Relaxed structures from a DFT study of P on O's site in SrBi2Ta2O9 (Cmc21)

They can include metastable forms and reference structures, such as a clean host or a free molecule. Learned potentials proposed many of the starting structures, and made any amorphous part.

A periodic cell (Bi16O71PSr8Ta16, charge +2, atomic moments summing to 0.6 μB), relaxed in r2SCAN with forces of up to 0.12 eV/Å left:
112
Lattice="0 0 -11.1166 0 11.1055 -5.5583 12.5713 -2.7764 0" pbc="T T T"
O 1.809 8.375 -15.378
O 10.605 8.404 -15.332
O 6.267 8.42 -15.173
O 0.041 6.742 -14.113
Ta 10.461 4.175 -13.97
O 8.625 4.512 -14.035
O 3.984 7.274 -14.008
Sr 0.019 9.54 -13.992
Ta 2.13 6.95 -13.943
Bi 5.044 4.079 -13.583
Bi 7.56 6.755 -13.573
Bi 5.018 9.488 -13.529
O 2.039 5.42 -12.762
O 1.755 2.71 -12.611
O 10.584 2.758 -12.627
O 10.888 5.533 -12.606
O 1.708 8.229 -12.57
O 10.295 8.334 -12.625
O 6.341 2.733 -12.433
O 6.294 5.49 -12.342
O 6.332 8.243 -12.333
O 8.559 1.121 -11.365
O 4.017 3.919 -11.423
O 0.025 10.027 -11.376
Sr 12.539 -1.349 -11.341
O 8.639 6.539 -11.293
O 3.964 9.283 -11.287
Ta 10.389 1.377 -11.185
Ta 2.156 4.112 -11.206
Sr 12.558 4.091 -11.19
Ta 10.477 6.934 -11.212
Ta 2.121 9.71 -11.216
O 0.026 4.246 -11.138
Bi 5.136 1.608 -10.961
Bi 7.436 -1.232 -10.865
Bi 7.609 4.38 -10.772
Bi 5.049 7.084 -10.803
O 2.656 0.011 -10.08
O 2.095 5.643 -9.992
O 10.457 2.825 -9.853
O 10.652 0.01 -9.796
O 2.074 2.735 -9.826
O 10.903 5.605 -9.834
O 1.693 8.397 -9.822
O 10.495 8.358 -9.838
O 6.218 0.12 -9.652
O 6.356 2.875 -9.604
O 6.319 5.669 -9.57
O 6.317 8.393 -9.58
Ta 2.612 1.175 -8.616
O 8.629 4.593 -8.553
O 8.338 -1.114 -8.507
Sr 12.436 1.521 -8.455
O 12.548 3.962 -8.513
Ta 2.094 6.929 -8.479
O 3.937 7.303 -8.517
Ta 10.15 -1.343 -8.374
Ta 10.468 4.233 -8.413
Sr 12.569 6.98 -8.406
P 0.187 1.341 -8.304
O 4.309 1.794 -8.275
Bi 7.393 1.281 -8.101
Bi 4.978 9.524 -8.053
Bi 5.045 4.045 -8.011
Bi 7.541 6.821 -8.042
O 1.23 2.262 -7.381
O 2.392 -0.213 -7.293
O 2.03 5.366 -7.269
O 10.471 2.802 -7.062
O 10.61 0.014 -7.038
O 10.87 5.598 -7.026
O 1.656 8.208 -7.047
O 10.521 8.355 -7.032
O 6.219 -0.04 -6.791
O 6.36 2.798 -6.78
O 6.292 5.524 -6.774
O 6.312 8.28 -6.817
O 3.788 3.645 -6.007
O 3.973 9.178 -5.941
O 0.021 4.318 -5.772
O 8.635 6.704 -5.669
Ta 2.136 9.617 -5.736
O 8.514 1.144 -5.602
Ta 10.333 1.4 -5.628
Ta 2.019 4.231 -5.626
Sr 12.513 4.151 -5.628
Ta 10.459 6.973 -5.599
O 0.112 10.003 -5.622
Sr 12.447 -1.374 -5.399
Bi 5.032 1.582 -5.282
Bi 5.044 7.111 -5.274
Bi 7.483 -1.2 -5.247
Bi 7.537 4.331 -5.24
O 2.097 0.106 -4.439
O 2.196 5.637 -4.434
O 1.711 2.81 -4.322
O 10.508 2.823 -4.304
O 10.851 5.584 -4.266
O 10.784 0.06 -4.24
O 6.302 2.886 -4.057
O 6.228 0.083 -4.027
O 6.294 5.637 -4
O 3.977 1.781 -2.994
O 8.556 -1.068 -2.932
O 0.001 1.207 -2.889
Ta 2.151 1.404 -2.89
Ta 10.394 -1.358 -2.841
Sr 12.538 1.393 -2.81
Bi 7.512 1.24 -2.542
O 2.141 -0.133 -1.68
O 10.802 0.006 -1.487
O 6.205 -0.023 -1.266

A periodic cell (Bi16O71PSr8Ta16, charge +7), relaxed in r2SCAN with forces of up to 0.29 eV/Å left:
112
Lattice="0 0 -11.1166 0 11.1055 -5.5583 12.5713 -2.7764 0" pbc="T T T"
O 10.416 8.42 -15.508
O 1.773 8.332 -15.373
O 6.262 8.554 -15.059
O 8.626 4.537 -14.115
O 0.023 6.688 -14.064
Ta 10.503 4.168 -13.967
Ta 2.086 6.902 -13.971
O 3.994 7.263 -13.981
Sr 0.035 9.654 -13.967
Bi 5.096 4.241 -13.53
Bi 7.587 6.908 -13.491
Bi 4.788 9.305 -13.453
O 10.483 2.627 -12.777
O 10.389 8.191 -12.755
O 2.096 5.428 -12.712
O 1.697 2.667 -12.579
O 10.88 5.449 -12.576
O 1.734 8.252 -12.594
O 6.229 2.694 -12.342
O 6.352 5.545 -12.301
O 6.302 8.311 -12.285
Bi 4.601 1.485 -11.583
O 8.625 0.992 -11.379
O 3.961 3.719 -11.396
O 0.017 4.347 -11.265
O 3.969 9.271 -11.277
O 0.001 9.942 -11.277
Sr 12.565 -1.426 -11.169
Ta 10.496 1.359 -11.227
Ta 2.095 4.134 -11.196
O 8.652 6.44 -11.234
Sr 0.042 6.894 -11.189
Ta 10.547 6.936 -11.211
Ta 2.118 9.675 -11.19
Bi 7.425 -1.127 -10.767
Bi 7.713 4.519 -10.732
Bi 5.076 7.086 -10.739
O 10.427 2.832 -9.976
O 10.444 8.406 -9.967
O 2.098 0.025 -9.911
O 2.155 5.577 -9.92
O 10.855 0.045 -9.794
O 1.765 2.767 -9.809
O 10.927 5.584 -9.818
O 1.746 8.336 -9.8
O 6.045 0.706 -9.637
O 6.277 5.553 -9.508
O 6.38 8.335 -9.497
O 4.007 1.666 -8.557
O 8.665 4.548 -8.578
O 8.617 -0.827 -8.482
O 0.02 1.106 -8.471
Ta 10.539 4.214 -8.455
O 0.024 6.662 -8.484
Ta 10.447 -1.394 -8.427
Ta 1.971 1.346 -8.418
Sr 0.034 4.152 -8.411
Ta 2.103 6.939 -8.418
O 4.031 7.137 -8.431
Sr 0.025 9.68 -8.372
P 5.489 1.348 -8.341
O 6.197 2.709 -8.1
Bi 8.514 1.394 -8.004
Bi 4.802 4.574 -7.984
Bi 5.033 9.424 -7.963
Bi 7.666 6.764 -7.865
O 10.396 2.545 -7.306
O 2.148 -0.117 -7.15
O 2.124 5.422 -7.167
O 10.442 8.171 -7.193
O 5.78 0.438 -7.145
O 10.88 -0.107 -7.038
O 1.749 2.684 -7.032
O 10.875 5.421 -7.002
O 1.744 8.246 -7.034
O 6.234 5.53 -6.731
O 6.413 8.302 -6.685
O 8.649 1.048 -5.907
O 4.044 3.855 -5.863
O 3.99 9.374 -5.786
O 12.569 1.587 -5.711
Ta 2.194 4.132 -5.655
O 8.633 6.485 -5.739
O 12.555 7.13 -5.698
Sr 0.021 1.372 -5.62
Ta 10.592 1.359 -5.576
Sr 0.053 6.924 -5.606
Ta 10.515 6.902 -5.613
Ta 2.128 9.667 -5.628
Bi 5.073 7.168 -5.166
Bi 7.593 -1.264 -5.003
Bi 7.657 4.419 -5.032
Bi 4.869 1.53 -4.832
O 2.167 0.038 -4.362
O 10.464 2.879 -4.434
O 2.148 5.583 -4.365
O 1.841 2.78 -4.27
O 10.826 0.033 -4.236
O 10.874 5.591 -4.235
O 6.244 0.067 -3.994
O 6.263 2.925 -3.977
O 6.349 5.753 -3.929
O 8.581 -1.065 -3.002
O 0.003 1.124 -2.984
Ta 1.987 1.354 -2.851
Ta 10.447 -1.429 -2.835
Sr 0.04 4.146 -2.824
O 3.987 1.613 -2.744
Bi 7.587 1.301 -2.341
O 2.065 -0.105 -1.574
O 10.874 -0.128 -1.478
O 6.199 -0.043 -1.237

A periodic cell (Bi16O71PSr8Ta16, charge +7), relaxed in r2SCAN with forces of up to 0.44 eV/Å left:
112
Lattice="0 0 -11.1166 0 11.1055 -5.5583 12.5713 -2.7764 0" pbc="T T T"
O 10.48 8.387 -15.543
O 1.766 8.334 -15.399
O 6.282 8.649 -15.216
O 8.624 4.566 -14.121
O 0.012 6.688 -14.081
O 3.994 7.312 -14.057
Ta 10.497 4.148 -13.983
Ta 2.083 6.913 -13.994
Sr 0.021 9.632 -13.985
Bi 5.097 4.24 -13.621
Bi 7.658 6.834 -13.462
Bi 4.867 9.331 -13.533
O 10.48 2.617 -12.783
O 10.419 8.155 -12.776
O 2.128 5.429 -12.738
O 1.722 2.655 -12.619
O 10.878 5.433 -12.6
O 1.716 8.229 -12.607
O 6.229 2.683 -12.473
O 6.331 5.523 -12.318
O 6.312 8.288 -12.344
Bi 4.678 1.56 -11.519
O 8.649 0.92 -11.391
O 3.979 3.705 -11.427
O 0.045 4.322 -11.286
O 8.637 6.379 -11.282
O 12.552 7.135 -11.261
O 3.985 9.296 -11.338
Sr 0.022 1.335 -11.21
Ta 10.503 1.326 -11.24
Ta 2.107 4.131 -11.226
Sr 0.028 6.879 -11.201
Ta 10.548 6.89 -11.207
Ta 2.131 9.668 -11.225
Bi 7.641 -1.47 -11.066
Bi 7.649 4.449 -10.756
Bi 5.073 7.093 -10.795
O 10.447 2.808 -9.993
O 10.386 8.388 -9.996
O 2.122 0.027 -9.949
O 2.169 5.564 -9.941
O 10.87 0.016 -9.828
O 6.059 1.837 -9.775
O 1.823 2.75 -9.828
O 10.899 5.558 -9.827
O 1.764 8.324 -9.832
O 6.243 5.524 -9.52
O 6.364 8.312 -9.527
O 8.633 -0.977 -8.56
O 8.637 4.534 -8.619
Ta 10.487 -1.455 -8.456
O 0.032 1.102 -8.504
Ta 10.5 4.147 -8.461
O 0.016 6.654 -8.513
Ta 1.979 1.332 -8.435
O 4.022 1.505 -8.388
Sr 0.03 4.138 -8.439
Ta 2.083 6.938 -8.441
O 4.017 7.152 -8.417
Sr 0.024 9.654 -8.411
P 5.539 1.626 -8.343
Bi 8.43 1.134 -8.043
Bi 7.651 6.713 -7.987
Bi 5.009 9.446 -7.982
Bi 4.716 4.676 -7.902
O 6.203 0.377 -7.716
O 5.989 2.819 -7.489
O 10.385 2.559 -7.283
O 2.074 -0.159 -7.185
O 2.11 5.415 -7.187
O 10.478 8.171 -7.217
O 10.855 -0.118 -7.092
O 1.754 2.673 -7.052
O 1.722 8.237 -7.059
O 10.849 5.408 -7.035
O 6.406 8.263 -6.791
O 6.233 5.583 -6.73
O 8.633 0.931 -5.929
O 3.974 9.331 -5.855
O 12.533 1.582 -5.755
O 3.998 3.923 -5.773
O 8.62 6.586 -5.778
Ta 2.135 4.128 -5.655
Ta 10.52 6.872 -5.661
Ta 2.114 9.667 -5.661
O 0.006 9.891 -5.744
Sr 0.007 1.348 -5.647
Ta 10.563 1.356 -5.62
Sr 0.037 6.915 -5.634
Bi 5.058 7.186 -5.188
Bi 7.658 4.464 -5.081
Bi 7.651 -1.287 -4.963
Bi 4.945 1.595 -4.907
O 2.158 0.034 -4.411
O 10.422 2.842 -4.435
O 2.083 5.586 -4.378
O 10.823 0.011 -4.276
O 1.75 2.779 -4.299
O 10.863 5.563 -4.277
O 6.292 2.986 -4.057
O 6.275 0.078 -4.003
O 6.353 5.779 -3.942
O 8.594 -1.087 -2.956
O 0.002 1.093 -3.021
Ta 10.502 -1.44 -2.87
Ta 2.025 1.348 -2.895
O 3.984 1.675 -2.939
Sr 0.036 4.143 -2.85
Bi 7.629 1.236 -2.329
O 2.098 -0.111 -1.627
O 10.901 -0.132 -1.51
O 6.285 -0.116 -1.166

A periodic cell (Bi16O71PSr8Ta16, charge +7), relaxed in r2SCAN with forces of up to 0.42 eV/Å left:
112
Lattice="0 0 -11.1166 0 11.1055 -5.5583 12.5713 -2.7764 0" pbc="T T T"
O 10.475 8.4 -15.53
O 1.757 8.352 -15.388
O 6.273 8.664 -15.207
O 8.614 4.583 -14.111
O 0.001 6.704 -14.073
Ta 10.486 4.163 -13.973
Ta 2.072 6.929 -13.985
O 3.984 7.329 -14.047
Sr 0.012 9.647 -13.975
Bi 5.089 4.26 -13.614
Bi 4.856 9.347 -13.524
Bi 7.647 6.851 -13.45
O 10.47 2.635 -12.77
O 10.412 8.172 -12.763
O 2.118 5.443 -12.731
O 1.713 2.669 -12.608
O 10.868 5.451 -12.591
O 1.707 8.244 -12.597
O 6.221 2.701 -12.466
O 6.32 5.541 -12.307
O 6.303 8.306 -12.333
Bi 4.67 1.587 -11.503
O 8.64 0.935 -11.375
O 3.969 3.724 -11.422
O 0.037 4.339 -11.277
O 8.628 6.395 -11.27
O 12.545 7.15 -11.251
O 3.976 9.311 -11.33
Sr 0.013 1.35 -11.201
Ta 10.494 1.341 -11.229
Ta 2.096 4.149 -11.216
Sr 0.019 6.896 -11.191
Ta 10.538 6.904 -11.197
Ta 2.121 9.685 -11.215
Bi 7.638 -1.459 -11.057
Bi 5.063 7.111 -10.784
Bi 7.635 4.461 -10.745
O 10.441 2.821 -9.979
O 10.379 8.401 -9.983
O 2.114 0.045 -9.942
O 2.161 5.582 -9.934
O 10.865 0.03 -9.82
O 6.047 1.912 -9.764
O 1.815 2.768 -9.819
O 10.892 5.572 -9.819
O 1.758 8.341 -9.822
O 6.233 5.539 -9.508
O 6.354 8.328 -9.515
O 8.627 -0.966 -8.553
O 8.628 4.548 -8.609
O 0.026 1.117 -8.493
Ta 10.491 4.163 -8.451
O 0.009 6.67 -8.502
Ta 10.482 -1.441 -8.446
Ta 1.973 1.347 -8.425
O 4.017 1.52 -8.386
Sr 0.022 4.154 -8.429
Ta 2.074 6.954 -8.431
O 4.009 7.165 -8.403
Sr 0.016 9.67 -8.402
P 5.533 1.654 -8.337
Bi 8.427 1.144 -8.04
Bi 7.639 6.729 -7.979
Bi 4.998 9.464 -7.968
Bi 4.707 4.691 -7.887
O 6.203 0.391 -7.746
O 5.974 2.827 -7.452
O 10.38 2.58 -7.268
O 2.069 -0.145 -7.179
O 2.103 5.427 -7.18
O 10.472 8.191 -7.205
O 10.847 -0.1 -7.085
O 1.749 2.687 -7.042
O 10.839 5.426 -7.027
O 1.714 8.251 -7.048
O 6.395 8.278 -6.78
O 6.225 5.6 -6.719
O 8.623 0.945 -5.924
O 3.988 3.941 -5.759
O 8.611 6.607 -5.769
O 3.965 9.345 -5.845
O 12.524 1.597 -5.744
Ta 10.51 6.887 -5.652
Ta 2.104 9.683 -5.652
O -0.001 9.906 -5.734
Sr 12.569 -1.413 -5.638
Ta 10.552 1.371 -5.611
Ta 2.124 4.144 -5.644
Sr 0.027 6.931 -5.625
Bi 5.046 7.201 -5.178
Bi 7.65 4.48 -5.071
Bi 7.642 -1.272 -4.95
Bi 4.938 1.615 -4.898
O 2.15 0.053 -4.404
O 10.41 2.854 -4.422
O 2.071 5.605 -4.371
O 10.812 0.025 -4.269
O 1.74 2.796 -4.289
O 10.852 5.576 -4.269
O 6.268 0.097 -3.992
O 6.285 3.005 -4.048
O 6.345 5.795 -3.932
O 12.565 -1.666 -3.012
Ta 10.495 -1.424 -2.86
O 8.585 -1.073 -2.945
Ta 2.018 1.365 -2.885
O 3.975 1.695 -2.93
Sr 0.026 4.159 -2.841
Bi 7.622 1.249 -2.316
O 2.091 -0.098 -1.62
O 10.892 -0.113 -1.501
O 6.279 -0.101 -1.151

A periodic cell (Bi36O161PSr18Ta36, charge -1), relaxed in r2SCAN with forces of up to 0.11 eV/Å left:
252
Lattice="12.5713 8.3291 0 12.5713 -8.3291 0 0 0 -16.6749" pbc="T T T"
Bi 7.607 -1.268 -16.384
Bi 7.558 4.345 -16.353
Bi 17.618 -1.236 -16.324
Bi 5.066 1.526 -16.278
Bi 20.077 1.563 -16.325
Bi 17.598 4.371 -16.301
O 10.456 -2.696 -15.514
O 14.687 -2.701 -15.519
O 1.992 0.075 -15.523
O 22.94 0.072 -15.513
O 10.424 2.843 -15.513
O 14.652 2.852 -15.518
O 10.792 -5.503 -15.401
O 14.269 -5.504 -15.38
O 10.886 0.057 -15.406
O 14.268 0.054 -15.405
O 10.81 5.6 -15.412
O 14.246 5.606 -15.405
O 18.895 -2.634 -15.155
O 6.405 0.048 -15.191
O 6.381 2.898 -15.163
O 6.371 -2.723 -15.144
O 18.853 0.112 -15.134
O 18.812 2.869 -15.118
O 12.447 -7.191 -14.155
O 12.574 -1.627 -14.089
O 8.646 -0.976 -14.097
O 16.52 -0.993 -14.104
O 21.108 1.75 -14.081
O 12.536 3.94 -14.091
O 16.503 4.529 -14.134
O 8.598 4.558 -14.076
Ta 14.432 -6.947 -14.019
Sr 12.515 -4.128 -14.01
Ta 10.485 -1.362 -14.009
Ta 14.678 -1.374 -14.015
Sr 12.575 1.413 -13.99
Ta 22.95 1.404 -14.004
Ta 10.441 4.171 -14.007
Ta 14.665 4.188 -14.018
Sr 12.506 6.913 -13.997
P 4.242 1.4 -13.726
Bi 7.508 -4.296 -13.555
Bi 17.589 1.231 -13.557
Bi 17.618 -4.385 -13.52
Bi 20.127 -1.548 -13.535
Bi 5.064 -1.442 -13.535
Bi 7.598 1.192 -13.547
O 10.457 -2.85 -12.744
O 14.674 -2.857 -12.744
O 1.781 -0.09 -12.719
O 23.015 -0.072 -12.732
O 10.434 2.694 -12.735
O 14.662 2.701 -12.749
O 10.844 -5.608 -12.623
O 14.147 -5.595 -12.626
O 14.262 -0.052 -12.622
O 10.894 -0.048 -12.616
O 10.834 5.5 -12.611
O 14.239 5.492 -12.616
O 18.872 -0.052 -12.358
O 6.337 -2.852 -12.301
O 18.867 -2.798 -12.273
O 6.394 -0.128 -12.304
O 18.803 2.728 -12.334
O 6.469 2.805 -12.239
O 3.922 -1.621 -11.46
O 16.494 -4.572 -11.35
O 8.61 -4.537 -11.325
O 12.547 -3.9 -11.282
O 21.158 -1.71 -11.332
O 8.644 0.979 -11.325
O 16.518 1.029 -11.349
O 12.565 1.65 -11.295
Ta 14.637 6.94 -11.252
Sr 12.523 -6.979 -11.174
Ta 10.454 -4.168 -11.228
Ta 14.643 -4.187 -11.248
Sr 12.575 -1.393 -11.206
Ta 23.012 -1.398 -11.215
Ta 10.48 1.381 -11.221
Ta 14.676 1.383 -11.237
Sr 12.548 4.173 -11.191
O 12.504 7.125 -11.205
Bi 17.64 -1.223 -10.787
Bi 5.084 1.579 -10.808
Bi 20.107 1.572 -10.779
Bi 7.548 4.341 -10.793
Bi 17.639 4.326 -10.793
Bi 7.593 -1.248 -10.74
O 10.421 -2.679 -9.964
O 14.686 -2.709 -9.964
O 2.092 0.079 -9.964
O 22.99 0.099 -9.962
O 14.689 2.856 -9.959
O 10.431 2.858 -9.946
O 14.303 5.61 -9.851
O 10.858 -5.486 -9.835
O 14.252 -5.505 -9.848
O 10.886 0.059 -9.829
O 14.272 0.055 -9.847
O 10.774 5.598 -9.816
O 6.293 -2.681 -9.557
O 6.31 0.069 -9.552
O 18.885 0.093 -9.576
O 18.833 2.881 -9.588
O 18.828 -2.7 -9.539
O 6.345 2.884 -9.529
O 3.946 1.768 -8.557
O 21.178 1.793 -8.557
O 12.548 -7.189 -8.525
Ta 14.679 -6.927 -8.466
O 12.577 -1.643 -8.534
Ta 14.679 -1.379 -8.464
O 8.639 -0.99 -8.49
O 16.523 -1.003 -8.542
O 12.571 3.944 -8.537
Ta 14.685 4.185 -8.458
O 16.526 4.552 -8.53
Ta 10.455 -6.925 -8.449
Sr 12.572 -4.159 -8.431
Ta 10.483 -1.37 -8.446
Sr 12.582 1.414 -8.428
Ta 10.443 4.175 -8.431
O 8.605 4.536 -8.389
Sr 12.564 6.938 -8.439
Bi 7.532 -4.344 -7.977
Bi 17.619 -4.34 -8.004
Bi 5.042 -1.555 -7.996
Bi 20.117 -1.589 -7.978
Bi 7.545 1.22 -8.006
Bi 17.592 1.185 -7.983
O 10.474 -2.86 -7.187
O 14.687 -2.85 -7.179
O 2.107 -0.072 -7.185
O 23.005 -0.082 -7.186
O 10.489 2.68 -7.175
O 14.683 2.702 -7.184
O 10.867 -5.608 -7.058
O 14.264 -5.606 -7.069
O 10.905 -0.057 -7.051
O 14.266 -0.053 -7.07
O 14.267 5.506 -7.063
O 10.896 5.498 -7.048
O 6.3 -2.855 -6.781
O 18.826 -2.865 -6.769
O 6.273 -0.077 -6.788
O 18.868 -0.102 -6.782
O 6.302 2.684 -6.783
O 18.832 2.682 -6.797
O 16.519 -4.562 -5.774
O 8.618 -4.538 -5.786
O 3.946 -1.763 -5.763
O 21.192 -1.781 -5.779
O 8.637 0.988 -5.759
O 16.521 0.999 -5.798
Sr 12.573 -6.946 -5.656
Ta 10.469 -4.174 -5.68
Ta 14.68 -4.182 -5.681
O 12.574 -3.929 -5.743
Sr 12.591 -1.408 -5.655
Ta 10.479 1.367 -5.672
Ta 14.671 1.376 -5.681
O 12.589 1.635 -5.735
Sr 12.577 4.153 -5.655
Ta 10.468 6.925 -5.68
Ta 14.668 6.933 -5.68
O 12.566 7.198 -5.746
Bi 7.55 -1.2 -5.221
Bi 17.597 -1.223 -5.203
Bi 5.032 1.559 -5.227
Bi 20.088 1.567 -5.205
Bi 7.533 4.332 -5.22
Bi 17.584 4.364 -5.204
O 10.469 -2.7 -4.406
O 14.701 -2.702 -4.402
O 2.102 0.082 -4.403
O 23.019 0.078 -4.404
O 10.463 2.85 -4.402
O 14.696 2.856 -4.405
O 10.866 -5.497 -4.29
O 14.272 -5.499 -4.281
O 10.907 0.052 -4.282
O 14.285 0.052 -4.283
O 10.875 5.609 -4.285
O 14.259 5.612 -4.287
O 6.295 -2.67 -4.006
O 18.829 -2.703 -4.006
O 6.275 0.092 -4.018
O 18.855 0.096 -4.01
O 6.296 2.86 -4.029
O 18.825 2.878 -4.014
O 12.56 -7.167 -2.966
O 12.587 -1.645 -2.979
O 8.644 -1.011 -3.03
O 16.524 -1.008 -2.982
O 3.951 1.754 -2.999
O 21.177 1.772 -3.01
O 12.574 3.93 -2.97
O 8.618 4.553 -3.004
O 16.515 4.556 -3.021
Ta 10.455 -6.922 -2.912
Ta 14.677 -6.926 -2.898
Sr 12.57 -4.163 -2.876
Ta 10.486 -1.372 -2.904
Ta 14.674 -1.378 -2.897
Sr 12.582 1.409 -2.88
Ta 10.463 4.184 -2.903
Ta 14.671 4.184 -2.9
Sr 12.564 6.961 -2.876
Bi 5.059 -1.523 -2.452
Bi 17.632 -4.353 -2.434
Bi 7.518 -4.336 -2.43
Bi 20.109 -1.553 -2.428
Bi 7.581 1.233 -2.44
Bi 17.58 1.215 -2.417
O 14.675 -2.859 -1.613
O 10.474 -2.838 -1.619
O 2.083 -0.077 -1.625
O 23.033 -0.051 -1.623
O 10.462 2.71 -1.623
O 14.684 2.702 -1.631
O 10.846 -5.588 -1.517
O 14.268 -5.607 -1.499
O 10.898 -0.053 -1.514
O 14.263 -0.055 -1.505
O 10.857 5.505 -1.516
O 14.273 5.505 -1.499
O 6.362 -0.141 -1.284
O 6.397 2.743 -1.268
O 6.285 -2.859 -1.241
O 18.824 -2.843 -1.226
O 18.869 -0.078 -1.224
O 18.823 2.691 -1.23
O 21.174 -1.726 -0.3
O 8.645 0.985 -0.273
O 16.522 -4.562 -0.198
O 8.597 -4.507 -0.241
O 12.561 -3.949 -0.16
O 3.945 -1.705 -0.168
O 16.515 1.031 -0.236
O 12.566 1.645 -0.199
O 12.527 7.175 -0.193
Sr 12.52 -6.95 -0.14
Ta 10.448 -4.172 -0.122
Ta 14.686 -4.181 -0.12
Sr 12.575 -1.413 -0.098
Ta 23.023 -1.389 -0.124
Ta 10.482 1.377 -0.127
Ta 14.668 1.381 -0.12
Sr 12.55 4.167 -0.098
Ta 14.665 6.934 -0.117
